Calculated properties

At the DFT (PBEsol) level, HfIn₃Pd₄ (No. 166) shows a V/N of 17.2 Å³ per atom.

In the lab, La3S4 (I-43d) shows a volume of 23.76 Å³/atom (diffraction). According to DFT (PBEsol), La₃S₄ (No. 220) has a V/N of 22.8 Å³ per atom.

According to DFT (r2SCAN), AlN₂V₇ (No. 225) has a V/N of 12.0 Å³ per atom.

Experiment gives Ba3W2O9 (R-3c) at ambient pressure a volume of 14.77 Å³/atom (diffraction). At the hybrid DFT (HSE06) level, Ba3W2O9 (R-3m) (at 1.5 GPa) shows a V/N of 14.0 Å³ per atom.

At the PET-OMat-S (machine-learned potential) level, Al₃GaP₂Sb₂ (No. 8) shows a V/N of 25.2 Å³ per atom.

At the EAM (force field) level, FeCu2 (P21/m) (remark: not the ground state) shows a V/N of 11.9 Å³ per atom.

At the DFT (PBEsol) level, CuIn₃Lu₄ (No. 123) shows a V/N of 22.6 Å³ per atom.

At the PET-OMat-S (machine-learned potential) level, Au₇W (No. 139) shows a V/N of 17.7 Å³ per atom.

According to AM05, FeGaMnW (No. 111) has a V/N of 12.2 Å³ per atom.

In experiments on FeCr2S4 (Fd-3m), the volume is 17.83 Å³/atom (diffraction). At the PET-OMat-S (machine-learned potential) level, FeCr₂S₄ (iron chromium sulfide) (No. 227) shows a V/N of 17.7 Å³ per atom.

At the DFT (PBEsol) level, AlCo₅ (No. 189) shows a V/N of 10.7 Å³ per atom.

At the DFT (PBEsol) level, Sc2MnS (Cmcm) shows a V/N of 17.1 Å³ per atom.